Calculated properties

At the MACE-MPA-0 (machine-learned potential) level, tetragonal TiSiC₂ [P4̄m2] (remark: without LO-TO splitting) shows a highest phonon wavenumber at q = 0 (without LO–TO splitting) of 520 cm⁻¹.

According to PBE, NaCl-type scandium antimonide (remark: without LO-TO splitting) has a highest phonon wavenumber at q = 0 (without LO–TO splitting) of 207 cm⁻¹.

When unstrained ZrO2 (tetragonal, P42/nmc) is measured, the highest zone-centre phonon is 648 cm⁻¹ (powder, Raman spectroscopy). According to PET-OMAD-S (machine-learned potential), tetragonal zirconia (+3.6% biaxial strain parallel to (001), zero out-of-plane strain) (remark: without LO-TO splitting) has a highest phonon wavenumber at q = 0 (without LO–TO splitting) of 594 cm⁻¹.

In experiments on unstrained BN (hexagonal, P63/mmc), the highest zone-centre phonon is 1370 cm⁻¹ (Lorentz oscillator parameters from literature infrared data). At the GFN1-xTB (tight binding) level, BN [P-6m2] (+1% uniaxial strain along [11-20], other dimensions held) (remark: without LO-TO splitting) shows a highest phonon wavenumber at q = 0 (without LO–TO splitting) of 1232 cm⁻¹.

At the PBE level, CuPt-ordered GaAlAs2 [R3m] (at 0.5 GPa) (remark: without LO-TO splitting) shows a highest phonon wavenumber at q = 0 (without LO–TO splitting) of 351 cm⁻¹.

According to PBE, cubic LiMgPdHg [F4̄3m] (remark: without LO-TO splitting) has a highest phonon wavenumber at q = 0 (without LO–TO splitting) of 329 cm⁻¹.

According to LDA, a free-standing 2D crystal of molybdenum diselenide (remark: without LO-TO splitting) has a highest phonon wavenumber at q = 0 (without LO–TO splitting) of 361 cm⁻¹.

At the PBEsol level, LaBiAl2O6 [R32] (remark: without LO-TO splitting) shows a highest phonon wavenumber at q = 0 (without LO–TO splitting) of 734 cm⁻¹.

According to PBE+D3(BJ), monoclinic MgSn₃O₄ [Cm] (ε_[001] = +1.2%, uniaxial) (remark: without LO-TO splitting) has a highest phonon wavenumber at q = 0 (without LO–TO splitting) of 557 cm⁻¹.

Experimentally, unstrained Ga (Cmce) has a highest zone-centre phonon of 246 cm⁻¹ (Raman scattering). At the PET-OMat-S (machine-learned potential) level, Ga [Cmce] (-2% uniaxial strain along [010]) (remark: without LO-TO splitting) shows a highest phonon wavenumber at q = 0 (without LO–TO splitting) of 223 cm⁻¹.

According to r2SCAN, CuAu-type InGaAs₂ (remark: without LO-TO splitting) has a highest phonon wavenumber at q = 0 (without LO–TO splitting) of 249 cm⁻¹.

According to PBE, tetragonal HfSnSi₂O₈ [I4̄m2] (remark: without LO-TO splitting) has a highest phonon wavenumber at q = 0 (without LO–TO splitting) of 964 cm⁻¹.

According to PET-OMat-S (machine-learned potential), orthorhombic Fe₂PtNi [Pmm2] (remark: without LO-TO splitting) has a highest phonon wavenumber at q = 0 (without LO–TO splitting) of 252 cm⁻¹.

At the PBE level, delta-tungsten mononitride [P6̄m2] (at 8 gigapascals) (remark: without LO-TO splitting) shows a highest phonon wavenumber at q = 0 (without LO–TO splitting) of 481 cm⁻¹.

At the PBEsol level, rhombohedral Pt₃NiAl₄ [R3] (remark: without LO-TO splitting) shows a highest phonon wavenumber at q = 0 (without LO–TO splitting) of 372 cm⁻¹.

At the PBEsol level, orthorhombic Al₄PN₂Sb [Pmm2] (remark: without LO-TO splitting) shows a highest phonon wavenumber at q = 0 (without LO–TO splitting) of 593 cm⁻¹.